Computed values

According to OFR2, Ba2CuAl2 [R-3m] has a ΔH$_{f}$ of -0.22 eV atom⁻¹.
According to MACE-MPA-0 (machine-learned potential), orthorhombic PtSi [Pnma] (+2% uniaxial strain along [001], other dimensions held) has a strain energy of 5.339 meV/atom and a longitudinal stress in uniaxial tension (+) or compression (−) of 5.492 GPa.
At the r2SCAN+SOC level, tetragonal BaPtSi$_{3}$ [I4mm] shows a D(E) averaged from about 0.2 eV below to about 0.2 eV above E$_{F}$ of 0.310 states/eV per atom.
According to HISS, trigonal ZrMo$_{2}$Te$_{6}$ [P$\bar{3}$1m] has a D(E) averaged from about 0.2 eV below to about 0.2 eV above E$_{F}$ of 0.360 states/eV per atom.
At the EAM (force field) level, orthorhombic NiAgCu$_{3}$ [Imm2] (+1.5% biaxial strain parallel to (001)) shows a strain energy of 2.128 meV/atom and a ⟨σ$_{∥}$⟩ (tension positive) of 1.727 GPa.
According to SevenNet-0 (machine-learned potential), monoclinic MgCd$_{2}$ZnS$_{4}$ [Pm] has an average volume per atom of 23.9 Å^3/atom.
At the rVV10 level, Pb2SnCl6 [R-3m] (on the lattice of Pb2SnBr6) (remark: doubtful: a control may not isolate what it is meant to, or may not be quite as described; without LO-TO splitting) shows a highest-frequency Γ mode without LO–TO splitting of 186 cm⁻¹.
According to HSE06, rhombohedral La$_{2}$OCl [R$\bar{3}$m] has an elastic-constant Debye temperature T$_{D}$ of 312.0 K.
According to r2SCAN, orthorhombic CaAg$_{3}$Ga$_{2}$ [Cmmm] has a D(E) averaged from about 0.2 eV below to about 0.2 eV above E$_{F}$ of 0.325 states/eV per atom, a polarization-averaged intraband plasma energy of 6.021 eV and a direction-averaged ρλ of 12.97 10⁻¹⁶ Ω m².
According to LDA, hexagonal-diamond germanium [P6$_{3}$/mmc] has an average volume per atom of 22.2 Å^3/atom. In experiments on Ge (Fd-3m), the volume is 22.63 Å³/atom (298 K, diffraction).
According to LDA, trigonal AlBN$_{2}$ [P3m1] (-1% biaxial strain parallel to (0001)) has a theoretical band gap of 3.94 eV.
At the rVV10 level, Zn3Ga3Te2SeI3 [P31m] shows an average electron effective mass of 0.09 m₀.
At the N12 level, rhombohedral LuCuO$_{2}$ [R$\bar{3}$m] shows a polycrystalline shear modulus in the Voigt-Reuss-Hill approximation of 40.17 GPa, a VRH-averaged elastic modulus E of 109.5 GPa, a C11 of 202.8 GPa, a C12 of 65.71 GPa and a C13 of 97.32 GPa.
According to r2SCAN, monoclinic HfZrGe$_{2}$O$_{8}$ [Cm] has a smallest first-neighbour distance of oxygen of 1.859 Å and a d$_{max}$ from O to its first coordination shell of 2.190 Å.
At the r2SCAN+rVV10 level, trigonal TiHfTaSe$_{6}$ [P3m1] shows an average volume per atom of 23.1 Å^3/atom.
According to PBEsol, monoclinic Ga$_{5}$N$_{2}$AsSb$_{2}$ [Cm] has a D(E) averaged from about 0.2 eV below to about 0.2 eV above E$_{F}$ of 0.088 states/eV per atom, a polycrystalline shear modulus in the Voigt-Reuss-Hill approximation of 42.15 GPa, a VRH-averaged elastic modulus E of 107.5 GPa, a Poisson's ratio ν$_{H}$ in the Hill approximation of 0.275, a polycrystalline longitudinal elastic wave velocity v$_{l}$ of 4.751 km/s and a transverse sound velocity v$_{t}$ of the polycrystalline aggregate of 2.647 km/s.